- ZnMnS2 [Cm]: PBEsol maximum site-projected spin moment 3.991 Bohr magnetons
- V6Ni6B [Fd-3m]: PBE maximum site-projected spin moment 0.000 Bohr magnetons
- VRu2TaO8 [Cmm2], on the lattice of VNb2TaO8: r²SCAN maximum site-projected spin moment 1.136 Bohr magnetons
- EuRe2BSi [Cmcm]: PBE+U maximum site-projected spin moment 6.630 Bohr magnetons
- LiMn2S4 [Fd-3m]: r²SCAN maximum site-projected spin moment 3.510 Bohr magnetons
- ZrVF6 [I4/mmm]: PBEsol maximum site-projected spin moment 2.535 Bohr magnetons
- CuCr2O4 (copper(II) chromite) [Fd-3m], +0.75% biaxial strain in the (111) plane: PBE maximum site-projected spin moment 2.631 Bohr magnetons, strain energy Es 0.868 meV atom⁻¹, avg. in-plane stress (+ = tension) 2.010 GPa [expt.: unstrained CuCr2O4 (Fddd): ordered moment 2.61 μB (for Cr, 2 K, neutron powder diffraction)]
- MoNb3S4Se4 [P3m1]: PBE+D3(BJ) maximum site-projected spin moment 0.140 Bohr magnetons